Computed values

We ran DFT-HSE06 on orthorhombic BaI2 and found that its heat of formation is -2.02 eV/atom. In the lab, BaI2 (Pnma) shows a formation enthalpy of -602 kJ/mol (298 K).

When scandium technetium carbide (ScTcC2) (R3m, #160) is calculated with DFT-r2SCAN, the heat of formation is -0.35 eV/atom.

We ran DFT-r2SCAN on titanium niobium nitride (TiNbN2) (P4/mmm, #123) and found that its heat of formation is -1.52 eV/atom.

We ran r2SCAN+rVV10 on barium yttrium protactinium oxide (Ba2YPaO6) (Fm-3m, #225) and found that its heat of formation is -3.66 eV/atom.

We ran DFT-r2SCAN on zirconium carbide (Zr11C8) (C2/m, #12) (spin polarisation off) and found that its heat of formation is -0.89 eV/atom.

We ran DFT-r2SCAN on kagome FeSn (P6/mmm) and found that its heat of formation is 0.07 eV/atom.

We ran DFT-HSE06 on Al7TiV7BO28 (P1, #1) and found that its heat of formation is -2.80 eV/atom.

When EuHg7Zn8Se8S8 (R3m, #160) is calculated with HSEsol, the heat of formation is -0.67 eV/atom.

When Ni5Be2Bi intermetallic (P4/nmm, #129) is calculated with DFT-r2SCAN, the heat of formation is -0.18 eV/atom.

We ran DFT-r2SCAN on Rb2Zn3Sn2S8 (C2) and found that its heat of formation is -0.89 eV/atom.

We ran HSE06+D3 on SiAsS (Pnna) and found that its heat of formation is -0.41 eV/atom.

When Ca7Pb2Ge7F48 (R3) is calculated with DFT-r2SCAN, the heat of formation is -3.17 eV/atom.

When L12 ScPt3 (Pm-3m, #221) is calculated with DFT-r2SCAN, the heat of formation is -1.12 eV/atom. When it is measured, the formation enthalpy is -380 kJ/mol.

When AuWSbO6 (C2, #5) is calculated with r2SCAN+U, the heat of formation is -1.42 eV/atom.

When Cd6(SH)S5Cl (Pmc21) is calculated with HSE06+D3, the heat of formation is -0.72 eV/atom.

When silver sulfide (Ag7S4) (P21, #4) is calculated with DFT-r2SCAN, the heat of formation is -0.07 eV/atom.